First-principles data

Co1 Ni1 Sn2 in P6/mmm, no. 191 was studied in MACE-MPA-0 (machine-learned potential) (remark: without LO-TO splitting), where its highest phonon wavenumber at q = 0 (without LO–TO splitting) equals 254 cm⁻¹.
Within PET-OMat-S (machine-learned potential), Be1 Cd3 Se4 in Cmmm, no. 65 (remark: without LO-TO splitting) is found to have a highest phonon wavenumber at q = 0 (without LO–TO splitting) of 567 cm⁻¹.
Within Stillinger-Weber (force field), ordered Cd₀.₅Hg₀.₅Se in P3m1, no. 156 (+0.75% uniaxial strain along [1-100]) (remark: without LO-TO splitting) is found to have a highest phonon wavenumber at q = 0 (without LO–TO splitting) of 249 cm⁻¹.
Within PBE+D3(BJ), SeS₂ (selenium disulfide) in C2, no. 5 (+2% biaxial strain in the (010) plane) (remark: without LO-TO splitting) is found to have a highest phonon wavenumber at q = 0 (without LO–TO splitting) of 429 cm⁻¹.
Within PET-MAD-S 1.6 (machine-learned potential), L10 TiGa in P4/mmm (-2.4% biaxial strain in the (001) plane) (remark: without LO-TO splitting) is found to have a highest phonon wavenumber at q = 0 (without LO–TO splitting) of 276 cm⁻¹.
Al2NP in P3m1 (at 10 GPa) was studied in DFT-LDA (remark: without LO-TO splitting), where its highest phonon wavenumber at q = 0 (without LO–TO splitting) equals 706 cm⁻¹.
Within PET-OMAD-S+D3(BJ) (machine-learned potential), ordered Cd₀.₅Zn₀.₅Se in R3m, no. 160 (+3% biaxial strain in the (0001) plane, other dimensions held) (remark: without LO-TO splitting) is found to have a highest phonon wavenumber at q = 0 (without LO–TO splitting) of 206 cm⁻¹.
ordered CdTe₀.₂₅Se₀.₇₅ in P4̄3m, no. 215 was studied in PET-OMat-S (machine-learned potential) (remark: without LO-TO splitting), where its highest phonon wavenumber at q = 0 (without LO–TO splitting) equals 163 cm⁻¹.
Within DFT (PBEsol), zinc-blende Si₀.₅Ge₀.₅ (at 1 GPa) (remark: without LO-TO splitting) is found to have a highest phonon wavenumber at q = 0 (without LO–TO splitting) of 414 cm⁻¹. As measured, Si0.5Ge0.5 (diamond-type random alloy, Fd-3m) has a highest zone-centre phonon of 490 cm⁻¹ (film, 300 K, Raman scattering).
Within MACE-MPA-0 (machine-learned potential), VF₂ (vanadium(II) fluoride) in P4₂/mnm, no. 136 (remark: without LO-TO splitting) is found to have a highest phonon wavenumber at q = 0 (without LO–TO splitting) of 424 cm⁻¹.
Within DFT (PBEsol), ordered LuGa₀.₅Al₀.₅O₃ in R3, no. 146 (remark: without LO-TO splitting) is found to have a highest phonon wavenumber at q = 0 (without LO–TO splitting) of 669 cm⁻¹.
Within r2SCAN meta-GGA, ordered HgS₀.₅Te₀.₅ in P4/mmm, no. 123 (on the lattice of Eu2STe) (remark: without LO-TO splitting) is found to have a highest phonon wavenumber at q = 0 (without LO–TO splitting) of 104 cm⁻¹.
Within PET-OMat-S (machine-learned potential), Ge1 Ni1 Pd1 Si1 in Pm, no. 6 (remark: without LO-TO splitting) is found to have a highest phonon wavenumber at q = 0 (without LO–TO splitting) of 371 cm⁻¹.
marcasite ruthenium diphosphide (-3% biaxial strain in the (100) plane) was studied in CHGNet 0.3.0 (machine-learned potential) (remark: without LO-TO splitting), where its highest phonon wavenumber at q = 0 (without LO–TO splitting) equals 340 cm⁻¹.
rock-salt zirconium nitride was studied in r2SCAN meta-GGA (remark: without LO-TO splitting), where its highest phonon wavenumber at q = 0 (without LO–TO splitting) equals 487 cm⁻¹.
Ag1 Na3 O1 in Pm3̄m, no. 221 was studied in MACE-MPA-0 (machine-learned potential) (remark: without LO-TO splitting), where its highest phonon wavenumber at q = 0 (without LO–TO splitting) equals 284 cm⁻¹.